GGA-PBEsol run on ZnO in P42/mnm (remark: without LO-TO splitting) finished: top zone-centre optical mode = 572 1/cm [measured: ZnO (P63mc): highest zone-centre phonon 552 cm⁻¹ (the silent B1 mode, at 10 K, by inelastic neutron scattering, on a single crystal)]
MEAM (force field) run on wurtzite AlN in P63mc, -0.5% uniaxial strain along [0001] finished: volume per atom = 10.4 A^3/atom [measured: unstrained AlN (P63mc): volume 10.43 Å³/atom (diffraction)]
HSE06 hybrid DFT run on caesium iodate (CsIO3) in R3m, no. 160 finished: calculated minimum vertical band gap = 4.547 eV [measured: band gap 4.2 eV (powder)]
WC run on BeCdSe2 in Cm, at 1.5 GPa finished: calculated minimum vertical band gap = 1.411 eV
optB88-vdW run on Nb3Rh in Pm-3n finished: near-Fermi-level density of states (DOS, window half-width ≈ 0.2 eV) = 0.822 states/eV per atom
r2SCAN meta-GGA run on NaCaSb in F-43m finished: average lattice thermal conductivity at 300 K = 5.106 W/mK, lattice thermal conductivity (κxx + κyy + κzz)/3 at 300 K with one isotope per element = 5.146 W/mK
vdW-DF2 run on Al2InGaAsSb3 in Amm2, on the lattice of Al2InGaPSb3 finished: minimum optical phonon frequency ω_min at the Γ point (imaginary modes negative) = 32.71 1/cm
r2SCAN meta-GGA run on Cd3Mg2Se3Te3Zn in Cm, no. 8 (remark: without LO-TO splitting) finished: top zone-centre optical mode = 242 1/cm
OFR2 run on Hf2Pt6Sr3Ti in Cmmm, no. 65 finished: ΔHf = -0.89 eV per atom
CHGNet 0.3.0 (machine-learned potential) run on FeTaF6 in Fm-3m, +2% uniaxial strain along [001] finished: strain energy per atom = 1.857 meV per atom, uniaxial stress (+ tensile, − compressive) = 1.855 GPa
PET-OMat-S (machine-learned potential) run on NRuTa2 in P-6m2, no. 187 finished: ΔHf = -0.55 eV per atom
HSE03 run on C2TiW in P-6, no. 174 finished: near-Fermi-level density of states (DOS, window half-width ≈ 0.4 eV) = 0.421 states/eV per atom
GGA-PBEsol run on CuTi2SbP2 in Pmm2 finished: volume per atom = 15.6 A^3/atom
r2SCAN meta-GGA run on Ni2Ru3 in R-3m, on the lattice of Ni2Cu3 finished: minimum optical phonon frequency ω_min at the Γ point (imaginary modes negative) = 97.91 1/cm
HSE06 hybrid DFT run on CuIn2PtTi2 in P-6m2, no. 187 finished: volume per atom = 17.0 A^3/atom
GGA-PBEsol run on ordered ZnS0.75Se0.25 in P-4m2, no. 115, at 16 GPa (remark: without LO-TO splitting) finished: top zone-centre optical mode = 396 1/cm